Calculated properties

1. YSc2AlN4 in I4/mmm: r2SCAN+D3(BJ) incompressibility 208 GPa
2. KCdBi in P4/nmm: r2SCAN incompressibility 22 GPa
3. ordered Zr0.2Ti0.8N in R-3m: PET-OMat-S (machine-learned potential) incompressibility 263 GPa
4. HfRuN2 in P4/mmm: PBEsol incompressibility 306 GPa
5. Ti2N2O in Cmc21: SevenNet-0 (machine-learned potential) incompressibility 43 GPa
6. ordered AgIn0.5Al0.5O2 in P1: SevenNet-l3i5 (machine-learned potential) incompressibility 126 GPa
7. Bi4AsO4I in C2/m: SevenNet-0 (machine-learned potential) incompressibility 41 GPa
8. Ba3HfZr2O9 in Cmmm: MACE-MPA-0 (machine-learned potential) incompressibility 153 GPa
9. TaNbP2 in P-6m2: PET-OMat-S (machine-learned potential) incompressibility 190 GPa
10. ordered CdSn0.5Si0.5N2 in Pc: MACE-MPA-0 (machine-learned potential) incompressibility 133 GPa
11. Sc3NO3 in R-3m: MACE-MPA-0 (machine-learned potential) incompressibility 155 GPa
12. Na2TiMoO6 in P4/mmm: MACE-MPA-0 (machine-learned potential) incompressibility 168 GPa
13. Ga2InSbAs2 in P3m1: PET-OMAD-S (machine-learned potential) incompressibility 51 GPa
14. Mn2Ni4InSb in R-3m: PET-OMat-S (machine-learned potential) incompressibility 133 GPa
15. CsLiS in P63/mmc: r2SCAN incompressibility 26 GPa
16. BAlNAs in Pmc21: PBEsol incompressibility 150 GPa
17. Ge3C in P-4m2: PBEsol incompressibility 106 GPa
18. marcasite-type RuAs2 in Pnnm: WC incompressibility 167 GPa
19. NaBr in P63/mmc, started as wurtzite: revPBE incompressibility 14 GPa; vs observed: NaBr (Fm-3m): bulk modulus = 20.3 GPa (piston volume)
20. BaSrTi2O6 in Fm-3m: MACE-MPA-0+D3(BJ) (machine-learned potential) incompressibility 181 GPa
21. Mn2SnMoO7 in Cm: MACE-MPA-0 (machine-learned potential) (remark: doubtful: it relaxed to a cell whose proportions differ from the given one's by over 8%) incompressibility 85 GPa
22. ordered MgSn0.5Si0.5O3 in Cm: AM05 incompressibility 82 GPa
23. beta-nickel monoaluminide: EAM (force field) incompressibility 162 GPa; vs observed: bulk modulus = 158 GPa
24. Ga4Al2P5As in Pmm2: PET-MAD-S 1.6 (machine-learned potential) incompressibility 76 GPa